| Crystal | Symmetry | Case | Theory | Remark | Result | expt. |
|---|---|---|---|---|---|---|
| Zn$_{2}$CrAl$_{3}$O$_{8}$ | R$\bar{3}$m | neutral antisite Al on the Zn sublattice (AlZn), relative to the pure elements, supercell of 28 atoms | SCAN+rVV10 | doubtful: it includes the strain energy of another functional's geometry | E$_{f}$ -0.71 eV | - |
| Ag$_{2}$PO$_{4}$ | Fddd | (001) slab, 8.9 Å thick layer | r2SCAN | - | mean density of states in a window of roughly ±0.2 eV centred on E$_{F}$ 0.448 states/eV per atom | - |
| tin monosulfide | I4/m | (100) slab, 11.1 Å thick layer | HSE06 | - | ionization potential 5.53 eV | SnS (orthorhombic (GeS-type, Pnma)): ionisation energy = 4.87 eV ((100) face, XPS secondary cut-off) |
| Rb$_{2}$ReI$_{6}$ | Fm$\bar{3}$m | - | LDA | not the ground state | computed bandgap energy 0.45 eV | - |
| La$_{4}$Zn$_{3}$Ga | R$\bar{3}$m | (11$\bar{2}$0) slab, 7.8 Å thick layer | HISS | doubtful: the cell's symmetry or starting geometry may have kept it from a lower structure | electron work function 3.16 eV | - |
| Y$_{2}$VAsO$_{8}$ | I$\bar{4}$m2 | (100) slab, 7.1 Å thick layer | vdW-DF-cx | - | computed bandgap energy 3.47 eV | - |
| Ta$_{4}$NbW | P4/mmm | - | PBEsol | - | mean density of states in a window of roughly ±0.2 eV centred on E$_{F}$ 1.109 states/eV per atom | - |
| PtSSe | P3m1 | neutral Se self-interstitial (Se$_{i}$), 36-site supercell | GFN1-xTB (tight binding) | - | mean density of states in a window of roughly ±0.4 eV centred on E$_{F}$ 0.248 states/eV per atom | - |
| ZnVO3 | Cmcm | - | HSE06 | doubtful | computed maximum gap around the Fermi energy 3.877 eV | - |
| Hf$_{4}$Ti$_{2}$PdSb | Pm | - | HSE06 | - | mean density of states in a window of roughly ±0.4 eV centred on E$_{F}$ 0.705 states/eV per atom; G$_{Hill}$ 59.50 GPa; E$_{Hill}$ 154.2 GPa; max. Γ phonon freq. (computed cell) 310.8 cm-1; Hill-averaged Poisson ratio 0.295; polycrystalline P-wave velocity 4.305 km s⁻¹ | - |
| ordered Hf$_{0.6}$Ti$_{0.4}$Se$_{1.8}$Te$_{0.2}$ | P3m1 | neutral Hf vacancy defect (VHf) (site 1 of 3), relative to the pure elements, supercell of 45 atoms | LDA | doubtful: it includes the strain energy of another functional's geometry | E$_{f}$ 7.12 eV | - |
| La2Ni3Ge | P-6m2 | (11-20) surface, 4.1 Å film | r2SCAN | - | specific surface energy 1.32 J m-2 | - |